## rhombohedral TiZr4N5 (R-3m, no. 166)
MACE-MPA-0 (machine-learned potential) results
stiffness matrix element C44: 145.6 GPa
VRH Poisson's ratio: 0.282

## NaLuO2 (I41/amd)
MACE-MPA-0 (machine-learned potential) results
stiffness matrix element C44: 67.91 GPa
VRH Poisson's ratio: 0.232
vL (polycrystal): 5.072 km s⁻¹
transverse sound velocity vt of the polycrystalline aggregate: 2.995 km s⁻¹
θD from the mean sound velocity: 420.1 K

## rhombohedral Sn3GeSi4C8 (R3m, no. 160)
PET-MAD-S 1.6 (machine-learned potential) results
stiffness matrix element C44: 114.8 GPa
max. Γ phonon freq. (computed cell): 851.2 1/cm
energy of mixing ΔE_mix (reference states: SnSiC2 and GeSiC2, both in space group R3m): 16.45 meV per atom

## SrCd2PSb (P3m1)
MACE-MPA-0 (machine-learned potential) results
stiffness matrix element C44: 21.25 GPa

## hexagonal Al3Mn6MgAs3 (P-6m2, no. 187)
PET-OMat-S (machine-learned potential) results
stiffness matrix element C44: 54.75 GPa
max. Γ phonon freq. (computed cell): 393.4 1/cm
VRH Poisson's ratio: 0.227
vL (polycrystal): 5.851 km s⁻¹
transverse sound velocity vt of the polycrystalline aggregate: 3.476 km s⁻¹
θD from the mean sound velocity: 471.3 K

## 3R-molybdenum disulphide
PET-MAD-S 1.6+D3(BJ) (machine-learned potential) results
stiffness matrix element C44: 16.29 GPa
experiment: C44 16.9 GPa (3-layer polytype, Raman interlayer shear modes)

## trigonal AlInSc2N4 (P3m1, no. 156)
PET-OMAD-S+D3(BJ) (machine-learned potential) results
stiffness matrix element C44: 50.11 GPa
VRH Poisson's ratio: 0.371
vL (polycrystal): 6.707 km s⁻¹
transverse sound velocity vt of the polycrystalline aggregate: 3.041 km s⁻¹
θD from the mean sound velocity: 431.9 K

## MgCdZn2O4 (P3m1)
SevenNet-l3i5+D3(BJ) (machine-learned potential) results
stiffness matrix element C44: 25.89 GPa

## tetragonal Zn5S4Te (I-4m2, no. 119)
Stillinger-Weber (force field) results
stiffness matrix element C44: 23.90 GPa

## rhombohedral Sc2BaB2O7 (R32, no. 155)
MACE-MPA-0 (machine-learned potential) results
stiffness matrix element C44: 9.10 GPa
max. Γ phonon freq. (computed cell): 1187 1/cm
VRH Poisson's ratio: 0.382
vL (polycrystal): 6.012 km s⁻¹
transverse sound velocity vt of the polycrystalline aggregate: 2.623 km s⁻¹
θD from the mean sound velocity: 335.7 K

## In4AlPAs4 (R3m)
GGA-PBE results
stiffness matrix element C44: 25.09 GPa
VRH Poisson's ratio: 0.274
Vickers hardness HV from an empirical formula: 4.283 GPa
vL (polycrystal): 4.315 km s⁻¹
transverse sound velocity vt of the polycrystalline aggregate: 2.407 km s⁻¹
θD from the mean sound velocity: 263.7 K

## trigonal Ti2HfBa3O9 (P-3m1, no. 164)
SevenNet-l3i5 (machine-learned potential) results
stiffness matrix element C44: 93.13 GPa
VRH Poisson's ratio: 0.248
vL (polycrystal): 6.536 km s⁻¹
transverse sound velocity vt of the polycrystalline aggregate: 3.781 km s⁻¹
θD from the mean sound velocity: 522.5 K